Calculated properties

Calculations on trigonal GaInCu2O4 [P-3m1] (+2.4% biaxial strain in the (0001) plane) with GW (G0W0@PBEsol) yield a calculated smallest direct gap of 1.877 eV.

Calculations on cubic Si [Ia-3] with DFT-LDA yield an energy relative to the diamond structure of 120.3 meV/atom.

With DFT (PBEsol), we obtain for CsCl-type AuTi a volume of 16.7 Å³ per atom. In experiments on it, the volume is 17.23 Å³/atom (diffraction).

With rVV10, we obtain for trigonal W2SeTe3 [P3m1] (+2.4% biaxial strain in the (0001) plane) a strain normal to the (0001) plane of -1.247 %.

With SCAN, we obtain for HfTiSi4 [F222] (at 2.5 GPa) a density of states within about 0.2 eV of the Fermi level of 0.326 states/eV per atom.

Calculations on cubic Zn3Au [Pm-3m] with PET-OMAD-S (machine-learned potential) yield a lowest optical phonon at the zone centre (negative if imaginary) of 85.54 cm⁻¹.

Calculations on RbAu [Pm-3m] (-1.5% biaxial strain in the (001) plane) with DFT (PBE) yield an energy relative to the unstrained cell of 1.339 meV/atom and a mean in-plane stress, positive in tension of -0.365 GPa.

Calculations on chalcopyrite InAgTe2 with DFT (PBEsol) yield a bulk modulus of 44 GPa. Experiment gives InAgTe2 (I-42d) a bulk modulus of 34.01 GPa (powder).